DFT results

SnGePCl, two-dimensional (2D) nanosheet by rev-vdW-DF2 → theoretical lowest direct bandgap 1.473 eV
Ga2AlN3 [P3m1] by DFT-HSE06 → theoretical band-gap energy 3.7 eV; vs observed: Ga2AlN3 (alloy, P63mc): band gap = 4.09 eV (film, photoluminescence peak)
ordered Mg0.4Cd0.6O [I-4m2] by PBE+D3(BJ) → enthalpy of formation -1.6 eV/atom
GaInSSe, two-dimensional (2D) nanosheet, +3% biaxial strain in its plane by DFT (LDA) → wavenumber of the lowest-lying optical phonon at the Brillouin zone centre (negative if imaginary) 51.73 cm^-1